[PET-OMAD-S (machine-learned potential)] Zr2TaVGe2 (#71): mean atomic volume = 17.2 Å^3/atom
[r2SCAN meta-GGA] LiSrBi (#62): mean atomic volume = 29.0 Å^3/atom
[SevenNet-l3i5 (machine-learned potential)] Cs2KNaAu2As2 (Pm): mean atomic volume = 35.1 Å^3/atom
[PET-OMAD-S (machine-learned potential)] CaPtAl3 (#42): mean atomic volume = 19.3 Å^3/atom
[r2SCAN meta-GGA] Zn4SnSiGe2P8 (#8): mean atomic volume = 20.4 Å^3/atom
[SevenNet-0+D3(BJ) (machine-learned potential)] PbMn2Br6 (#12): mean atomic volume = 29.6 Å^3/atom
[DFT (PBEsol)] Ag2CuAl2 (#166): mean atomic volume = 15.2 Å^3/atom
[PET-OMat-S (machine-learned potential)] CoNi5 (#123): mean atomic volume = 10.8 Å^3/atom
[PET-MAD-S 1.6 (machine-learned potential)] Zn3CdSe4 (#38): mean atomic volume = 25.4 Å^3/atom
[MACE-MPA-0 (machine-learned potential)] Ti3Re8Al (#156): mean atomic volume = 16.3 Å^3/atom
[DFT (PBEsol)] PdFe4Pt2 (#8): mean atomic volume = 13.1 Å^3/atom
[DFT (PBEsol)] Co2ZnSi (#225): mean atomic volume = 10.7 Å^3/atom
[HSE06 hybrid DFT] Ti4Ni7AgAl4 (#215): mean atomic volume = 13.0 Å^3/atom
[PET-OMat-S (machine-learned potential)] VMoSi4 (#67): mean atomic volume = 13.3 Å^3/atom
[DFT (PBEsol)] triiron aluminide (#194): mean atomic volume = 11.6 Å^3/atom
[DFT (PBEsol)] CaMg2Cu2 (#2): mean atomic volume = 20.8 Å^3/atom
[PET-MAD-S 1.6 (machine-learned potential)] Mg3SnSSe3 (Cm): mean atomic volume = 21.6 Å^3/atom
[r2SCAN meta-GGA] PdAu4In (P-1): mean atomic volume = 17.6 Å^3/atom
[r2SCAN meta-GGA] B4C2SeS (#82): mean atomic volume = 9.3 Å^3/atom
[r2SCAN meta-GGA] MgGa (#2): mean atomic volume = 19.0 Å^3/atom; vs experimental value: MgGa (I41/a): volume 19.16 Å³/atom (diffraction)
[MACE-MPA-0 (machine-learned potential)] ScZr2In3 (#65): mean atomic volume = 22.2 Å^3/atom
[DFT-LDA] OsOCl2 (#71): mean atomic volume = 16.7 Å^3/atom
[r2SCAN+rVV10] K3ScH5F (P1): mean atomic volume = 17.6 Å^3/atom
[SevenNet-0 (machine-learned potential)] Pb2SeTe (#141): mean atomic volume = 32.9 Å^3/atom
[r2SCAN meta-GGA] Ba2Sr2Se3Te (Pmmm): mean atomic volume = 35.9 Å^3/atom
[DFT-LDA] Ca5Bi2O2 (#123): mean atomic volume = 22.6 Å^3/atom
[PET-OMat-S (machine-learned potential)] CuAl2-type dichromium boride: mean atomic volume = 9.4 Å^3/atom; vs experimental value: volume 9.67 Å³/atom (diffraction)
[HSE06 hybrid DFT] Zn2SnGeP4 (I-4): mean atomic volume = 21.4 Å^3/atom
[DFT (PBEsol)] LiCuAg2Cl4 (#121): mean atomic volume = 22.3 Å^3/atom
[r2SCAN meta-GGA] MoPt (#51): mean atomic volume = 15.1 Å^3/atom
[DFT (PBEsol)] Ti6Fe4AlIn (#139): mean atomic volume = 14.1 Å^3/atom
[MACE-MPA-0 (machine-learned potential)] ZrNbTa2Si2 (#99): mean atomic volume = 17.5 Å^3/atom